Calculated properties

| crystal | symmetry | system | functional | remark | volume [Å³ per atom] | experimental value |
|---|---|---|---|---|---|---|
| Zr4Au4AlGa3 | P-43m | +2% uniaxial strain along [001] | PET-OMat-S (machine-learned potential) | - | 21 | - |
| Gd2CuO4 | I4/mmm | - | PBEsol | - | 13 | volume = 12.75 Å³/atom (diffraction) |
| RuInF6 | R-3m | - | PBEsol | not the ground state; doubtful | 15 | - |
| LaNi | P6_3/mmc | - | r²SCAN+rVV10 | - | 23 | - |
| Ta3Co7FeAl | P3m1 | - | r2SCAN | - | 13 | - |
| Ga3Al2P4Sb | Imm2 | +1.5% biaxial strain in the (001) plane | PBEsol | - | 22 | - |
| ScRhSn | Pnma | - | MACE-MPA-0 (machine-learned potential) | - | 20 | - |
| C16H24Cl2N2O4 | P-1 | -1% biaxial strain in the (001) plane | rVV10 | - | 8 | unstrained C16H24Cl2N2O4 (P-1): volume = 8.71 Å³/atom (100 K, diffraction) |
| NbSiSe | P4/nmm | - | r²SCAN+D3(BJ) | - | 18 | - |
| Ir3Cu | I4/mmm | - | rMS-RPBEl | - | 13 | - |
| cubic strontium stannate | Pm-3m | -1.5% biaxial strain in the (111) plane | r2SCAN | - | 13 | unstrained SrSnO3 (Pnma): volume = 13.13 Å³/atom (diffraction) |
| HfSn2SiO8 | Immm | - | HSE06 | - | 11 | - |
| ScNiGa | P-62m | +1.5% uniaxial strain along [1-100] | PBEsol | - | 15 | - |
| Ge3Si4C3 | Cm | at 8 GPa | GFN1-xTB (tight binding) | doubtful: it relaxed to a cell whose proportions differ from the given one's by over 8% | 15 | - |
| C12H12Br2Cl2CuN2 | P-1 | +1.5% biaxial strain in the (001) plane | r²SCAN+D3(BJ) | - | 12 | unstrained C12H12Br2Cl2CuN2 (P-1): volume = 12.40 Å³/atom (111 K, diffraction) |
| Pt3TaTeSe7 | Pm | - | rVV10 | - | 23 | - |
| Pb3Cd2S5 | I4/mmm | -0.75% biaxial strain in the (100) plane | PET-OMat-S (machine-learned potential) | - | 25 | - |
| MgLi2SiTe4 | I-42m | - | r2SCAN | - | 30 | - |
| cubic perovskite BaNbO3 | - | - | vdW-DF-cx | - | 14 | volume = 13.18 Å³/atom (diffraction) |
| TiCo2P2 | I4/mmm | - | PBEsol | - | 12 | - |
| MnNi3 | P63/mmc | - | MEAM (force field) | - | 11 | MnNi3 (Pm-3m): volume = 11.60 Å³/atom (diffraction) |
| CuAgSbO3 | Pc | - | r²SCAN+D3(BJ) | - | 13 | - |
| LiH2I | P2_1/m | +0.75% biaxial strain in the (001) plane | r²SCAN+D3(BJ) | - | 19 | - |
| Co6PdRu | Pmm2 | - | r2SCAN | - | 12 | - |
| MgScCuZn | P4_2/mmc | - | r2SCAN | - | 17 | - |
| CaAgAs2 | P4/nmm | - | HSE06 | doubtful: it relaxed to a cell whose proportions differ from the given one's by over 8% | 22 | - |
| K4Ag3AuZr2S8 | C2 | +1.6% uniaxial strain along [001] | PET-OMat-S (machine-learned potential) | - | 27 | - |
| MgAu2Ga | P6_3/mmc | - | r2SCAN | - | 18 | volume = 17.91 Å³/atom (297 K, diffraction) |
| Sr2FeTaO6 | P4/mmm | - | r2SCAN | - | 13 | Sr2FeTaO6 (P21/c): volume = 12.57 Å³/atom (diffraction) |
| Sn3S2Se4 | P-3m1 | P-3m1 order with 17% unlike pairs | r²SCAN+D3(BJ) | - | 25 | - |
| Ni3AuSe | Pm-3m | - | PET-MAD-S 1.6 (machine-learned potential) | - | 16 | - |
| Pt4Cu3Ag2 | Imm2 | - | PET-OMat-S (machine-learned potential) | - | 15 | - |